crystal & space group & system & functional & remark & result & expt. \\
\hline
Sr$_2$NF & No. 227 & - & OFR2 & doubtful: it includes the strain energy of another functional's geometry & enthalpy of formation -1.96 eV/atom & - \\
NaLiInSbS$_4$ & No. 10 & - & PBEsol & - & direction-averaged hole mass m$_h$ (harmonic mean) 0.562 m₀ & - \\
γ-TeO$_2$ & No. 19 & [010]–[100] shear strain: +6.75% & GLLB-SC & - & theoretical direct gap E$_g$,dir 5.188 eV & unstrained TeO2 (alpha-TeO2 (paratellurite), P41212): smallest direct gap = 3.79 eV (powder, diffuse reflectance spectroscopy) \\
Cd$_6$Zn$_2$Se$_5$Te$_3$ & No. 156 & - & PET-MAD-S 1.6 (machine-learned potential) & without LO-TO splitting & highest-frequency Γ mode without LO–TO splitting 224 1/cm & - \\
TiAu$_6$In & No. 12 & - & r²SCAN & - & theoretical band gap E$_g$ 0.00 eV & - \\
Sc$_2$PAs & No. 194 & - & PET-OMat-S (machine-learned potential) & - & compression modulus 89 GPa & - \\
YLuSn & P4/nmm & - & PET-OMAD-S (machine-learned potential) & - & enthalpy of formation -0.63 eV/atom & - \\
Ca$_2$CrO$_3$Br & No. 129 & - & HSE06+D3(BJ) & not the ground state & magnetization M 0.43 μB/atom & - \\
A15 Ta$_3$Au & - & (111)-plane biaxial strain: -2% & r²SCAN & - & V/N 17.5 Å3/atom & unstrained Ta3Au (Pm-3n): volume = 17.78 Å³/atom (diffraction) \\
SnSe2 & P63/mmc & - & SevenNet-l3i5 (machine-learned potential) & doubtful: it includes the strain energy of another functional's geometry & enthalpy of formation -0.11 eV/atom & SnSe2 (P-3m1): formation enthalpy = -120 kJ/mol (298 K, thermochemical tables) \\
Ga$_3$Al$_5$N$_7$Sb & No. 156 & - & PET-MAD-S 1.6 (machine-learned potential) & - & enthalpy of formation -1.02 eV/atom & - \\
KLi$_2$LaBi$_2$ & No. 164 & - & PBEsol & without LO-TO splitting & highest-frequency Γ mode without LO–TO splitting 352 1/cm & - \\
Ga4Se3S & P63mc & at 6 GPa & r²SCAN+D3(BJ) & - & V/N 21.0 Å3/atom & - \\
CdCuAs & No. 109 & - & r²SCAN-L & - & density of electronic states g(E) within roughly 0.2 eV on either side of the Fermi level 0.310 states/eV per atom & - \\
Pb3Si13 & R3m & -1.5% uniaxial strain along [0001] & MS0 & - & density of electronic states g(E) within roughly 0.4 eV on either side of the Fermi level 0.086 states/eV per atom & - \\
ScBr$_2$I & No. 12 & (001)-plane biaxial strain: -2.4% & rev-vdW-DF2 & - & CBM effective mass 1.09 m₀ & - \\
Zr$_6$CuSn & No. 200 & - & PET-OMAD-S (machine-learned potential) & - & V/N 20.4 Å3/atom & - \\
LiVPb$_2$O$_6$ & No. 146 & - & r²SCAN & - & theoretical direct gap E$_g$,dir 0.574 eV & - \\
beta-oxygen (O) & - & +2% (0001) biaxial strain, out-of-plane dimension fixed & TM & - & magnetization M 1.00 μB/atom & - \\
BiFe$_2$F$_9$ & No. 150 & - & PET-OMat-S (machine-learned potential) & not the ground state; doubtful: it relaxed to a cell whose proportions differ from the given one's by over 8% & compression modulus 14 GPa & - \\
SrNi2F8 & I422 & - & PBE+U & - & enthalpy of formation -2.46 eV/atom & - \\
Ca$_5$Au$_4$Mg & No. 123 & under uniaxial strain of +2.4% in the [001] direction, other dimensions fixed & SOGGA & - & density of electronic states g(E) within roughly 0.2 eV on either side of the Fermi level 0.679 states/eV per atom; strain energy 2.187 meV per atom; uniaxial stress (tension positive) 1.212 GPa & - \\
Zn2CrS4 & I-42m & - & r²SCAN+rVV10 & - & enthalpy of formation -0.70 eV/atom & - \\
Zr$_2$NiGeSi & No. 12 & (001)-plane biaxial strain: -1.2% & r²SCAN & - & a 9.765 Å; unit cell dimension b 3.860 Å; c-axis lattice parameter 9.673 Å; crystal density 7.026 g/cm^3; ⟨d$_{NN}$⟩ 2.480 Å; shortest Ni–neighbor distance in the first coordination shell 2.252 Å & - \\